Computed values

| Crystal | Symmetry | Case | Method | Result | experimental value |
|---|---|---|---|---|---|
| Ba2CoSi2O7 | P-421m | spins ferromagnetic | GGA-PBEsol | lattice parameter a 8.204 angstrom; c 5.408 angstrom; density 4.578 g/cm3; average nearest-neighbor distance 1.832 angstrom | Ba2CoSi2O7 (P-421m): a = 8.171, c = 5.337 Å (293 K, diffraction) |
| Co₃Au₃Sn₂ | R3m | P = 2 GPa | DFT-LDA | lattice parameter a 4.081 angstrom; c 26.63 angstrom; density 13.04 g/cm3; average nearest-neighbor distance 2.538 angstrom; shortest bond length from Sn to its first coordination sphere 2.546 angstrom; d_max from Sn to its first coordination shell 2.999 angstrom | - |
| Ca4Cr6ReO16 | C2 | - | PBE+U | lattice parameter a 14.07 angstrom; unit-cell parameter b 8.725 angstrom; c 9.951 angstrom; β angle of the conventional unit cell 134.3 deg | - |
| Cu₄CdZnSn₂S₈ | P-42m | -0.5% biaxial strain parallel to (001) | GGA-PBEsol | lattice parameter a 5.424 angstrom; c 10.89 angstrom; density 4.797 g/cm3; average nearest-neighbor distance 2.315 angstrom; shortest bond length from Sn to its first coordination sphere 2.443 angstrom; d_max from Sn to its first coordination shell 2.444 angstrom | - |
| Li₂MgMn₃O₈ | R-3m | - | GGA-PBE | lattice parameter a 5.774 angstrom; c 14.68 angstrom; density 3.890 g/cm3; average nearest-neighbor distance 1.929 angstrom | - |
| AlBNSb | Pmm2 | P = 1.5 GPa | PBE+D3(BJ) | lattice parameter a 2.830 angstrom; unit-cell parameter b 5.365 angstrom; c 7.975 angstrom; density 4.760 g/cm3; average nearest-neighbor distance 1.765 angstrom; shortest bond length from B to its first coordination sphere 1.336 angstrom | - |
| Ta₄NiAl₁₁ | C222 | - | DFT-LDA | lattice parameter a 5.322 angstrom; unit-cell parameter b 8.483 angstrom; c 10.66 angstrom; density 7.450 g/cm3; average nearest-neighbor distance 2.627 angstrom | - |
| CuIn4GaS8 | F-43m | - | GGA-PBE | lattice parameter a 10.70 angstrom; density 4.605 g/cm3; average nearest-neighbor distance 2.432 angstrom; shortest bond length from Cu to its first coordination sphere 2.344 angstrom; d_max from Cu to its first coordination shell 2.344 angstrom | - |
| Ti₂InN MAX phase | - | - | DFT-LDA | lattice parameter a 3.028 angstrom; c 13.74 angstrom; density 6.837 g/cm3; average nearest-neighbor distance 2.276 angstrom; shortest bond length from N to its first coordination sphere 2.060 angstrom; d_max from N to its first coordination shell 2.060 angstrom | a = 3.07, c = 13.97 Å (hexagonal), density = 6.54 g/cm³ (theoretical density from lattice parameters) |
| strontium nitride chloride | R-3m | - | GGA-PBEsol | lattice parameter a 3.853 angstrom; c 20.95 angstrom; density 4.155 g/cm3; average nearest-neighbor distance 2.721 angstrom; shortest bond length from Cl to its first coordination sphere 3.096 angstrom; d_max from Cl to its first coordination shell 3.096 angstrom | a = 3.889, c = 20.898 Å (powder diffraction) |
| CrSe2 | P-3m1 | - | rev-vdW-DF2 | lattice parameter a 3.486 angstrom; c 5.638 angstrom; density 5.874 g/cm3; average nearest-neighbor distance 2.479 angstrom; shortest bond length from Se to its first coordination sphere 2.479 angstrom; d_max from Se to its first coordination shell 2.479 angstrom | a = 3.399, c = 5.915 Å (octahedral coordination) |
| MnFe₂Ni₉ | P4/mmm | -1% biaxial strain parallel to (001) | GGA-PBEsol | lattice parameter a 3.461 angstrom; c 10.61 angstrom; density 9.083 g/cm3; average nearest-neighbor distance 2.447 angstrom; shortest bond length from Mn to its first coordination sphere 2.447 angstrom; d_max from Mn to its first coordination shell 2.497 angstrom | - |
| lead(II) zirconate | Amm2 | - | GGA-PBEsol | lattice parameter a 4.118 angstrom; unit-cell parameter b 5.864 angstrom; c 5.995 angstrom; density 7.947 g/cm3; average nearest-neighbor distance 2.097 angstrom; shortest bond length from O to its first coordination sphere 2.016 angstrom | a = 4.134, b = 5.89, c = 5.897 Å (diffraction, on the paper's own axes); PbZrO3 (Pbam): density = 8.3 g/cm³ |
| ordered FeGe₀.₂₅Si₀.₇₅ | R3 | +3% biaxial strain parallel to (0001) | GGA-PBEsol | lattice parameter a 6.466 angstrom; c 7.622 angstrom; density 6.865 g/cm3; average nearest-neighbor distance 2.294 angstrom; shortest bond length from Ge to its first coordination sphere 2.290 angstrom; d_max from Ge to its first coordination shell 2.838 angstrom | - |
| ordered Sn₀.₂₅Ge₀.₇₅O₂ | Immm | +1.2% uniaxial strain parallel to [010] | GGA-PBEsol | lattice parameter a 5.920 angstrom; unit-cell parameter b 6.421 angstrom; c 6.454 angstrom; density 6.289 g/cm3; average nearest-neighbor distance 1.905 angstrom; shortest bond length from O to its first coordination sphere 1.883 angstrom | - |
| Sr2BN2Br | R-3m | -1% biaxial strain in the (0001) plane | GGA-PBEsol | lattice parameter a 4.045 angstrom; c 26.66 angstrom; density 3.878 g/cm3; average nearest-neighbor distance 2.042 angstrom; shortest bond length from Br to its first coordination sphere 3.248 angstrom; d_max from Br to its first coordination shell 3.248 angstrom | unstrained Sr2BN2Br (trigonal): density = 3.77 g/cm³ (X-ray density); unstrained Sr2BN2Br (R-3m): a = 4.117 Å (powder X-ray diffraction) |
| PtPdTe₂Se₂ | Pm | P = 1.5 GPa | GGA-PBE | lattice parameter a 4.992 angstrom; unit-cell parameter b 3.940 angstrom; c 6.831 angstrom; density 8.832 g/cm3; average nearest-neighbor distance 2.610 angstrom; shortest bond length from Se to its first coordination sphere 2.573 angstrom | - |
| YGa₂Al₃N₆ | P3m1 | +1% biaxial strain parallel to (11-20) | GGA-PBE | lattice parameter a 3.272 angstrom; c 16.09 angstrom; density 4.415 g/cm3; average nearest-neighbor distance 1.959 angstrom; shortest bond length from Ga to its first coordination sphere 1.987 angstrom; d_max from Ga to its first coordination shell 2.004 angstrom | - |
| CuCoMn₃O₆ | R-3c | - | PBE+U | lattice parameter a 9.341 angstrom; c 10.25 angstrom | - |
| diindium trioxide | C2/m | -1% uniaxial strain parallel to [001] | GGA-PBEsol | lattice parameter a 12.18 angstrom; unit-cell parameter b 3.324 angstrom; c 6.795 angstrom; density 6.987 g/cm3; average nearest-neighbor distance 2.086 angstrom; shortest bond length from In to its first coordination sphere 2.066 angstrom | unstrained In2O3 (phase not stated): density = 7.179 g/cm³ (cubic) |
| Ni₃Zn₃Ge₂ | Pm | - | GGA-PBEsol | lattice parameter a 4.433 angstrom; unit-cell parameter b 4.204 angstrom; c 5.361 angstrom; density 8.602 g/cm3; average nearest-neighbor distance 2.500 angstrom; β angle of the conventional unit cell 90.24 deg | - |
| CoBiSb | P2₁/c | - | GGA-PBE | lattice parameter a 6.686 angstrom; unit-cell parameter b 6.548 angstrom; c 6.721 angstrom; β angle of the conventional unit cell 116.8 deg | - |
| HfGeTiSiO8 | I-4m2 | - | GGA-PBEsol | lattice parameter a 6.489 angstrom; c 6.172 angstrom; density 5.815 g/cm3; average nearest-neighbor distance 1.775 angstrom; shortest bond length from Ti to its first coordination sphere 1.785 angstrom; d_max from Ti to its first coordination shell 1.785 angstrom | - |
| Nb₄CN₃ | Cmm2 | - | DFT-LDA | lattice parameter a 5.663 angstrom; unit-cell parameter b 5.883 angstrom; c 5.092 angstrom; density 8.332 g/cm3; average nearest-neighbor distance 2.204 angstrom | - |
| ordered In₀.₅Ga₀.₅Sb | P3m1 | - | GGA-PBEsol | lattice parameter a 4.453 angstrom; c 7.354 angstrom; density 5.629 g/cm3; average nearest-neighbor distance 2.698 angstrom | - |
| lanthanum scandium oxide | R-3c | P = 2 GPa | r²SCAN | lattice parameter a 5.755 angstrom; c 13.80 angstrom; density 5.836 g/cm3; average nearest-neighbor distance 2.141 angstrom | LaScO3 (perovskite, Pnma) at ambient pressure: density = 5.786 g/cm³ (from unit-cell volume) |
| Mn₅FeGa₂O₁₂ | Cm | - | PBE+U | lattice parameter a 10.43 angstrom; unit-cell parameter b 7.561 angstrom; c 7.373 angstrom; β angle of the conventional unit cell 134.5 deg | - |
| FePdNiPt | P4/mmm | - | GGA-PBEsol | lattice parameter a 3.775 angstrom; c 7.324 angstrom; density 13.24 g/cm3; average nearest-neighbor distance 2.573 angstrom; shortest bond length from Ni to its first coordination sphere 2.539 angstrom; d_max from Ni to its first coordination shell 2.669 angstrom | - |
| ordered Sn₀.₁₂₅Si₀.₈₇₅C | P3m1 | - | r²SCAN | lattice parameter a 3.138 angstrom; c 20.65 angstrom; density 3.881 g/cm3; average nearest-neighbor distance 1.896 angstrom | - |
| violarite (FeNi2S4) | Fd-3m | +1.5% biaxial strain in the (111) plane | GGA-PBEsol | lattice parameter a 9.286 angstrom; density 5.005 g/cm3; average nearest-neighbor distance 2.144 angstrom; shortest bond length from Fe to its first coordination sphere 2.092 angstrom; d_max from Fe to its first coordination shell 2.094 angstrom; (111) out-of-plane strain -1.661 % | unstrained FeNi2S4 (spinel, Fd-3m): density = 4.723 g/cm³ (from unit cell); unstrained FeNi2S4 (violarite, Fd-3m): a = 9.445 Å (natural mineral, variable) |
| PbAl₂HfO₆ | I-42m | - | GGA-PBEsol | lattice parameter a 5.211 angstrom; c 7.556 angstrom; density 8.670 g/cm3; average nearest-neighbor distance 1.992 angstrom | - |
| GeBi3SbS7 | P3m1 | - | rev-vdW-DF2 | lattice parameter a 3.974 angstrom; c 21.63 angstrom; density 5.869 g/cm3; average nearest-neighbor distance 2.749 angstrom; shortest bond length from Sb to its first coordination sphere 2.690 angstrom; d_max from Sb to its first coordination shell 2.919 angstrom | - |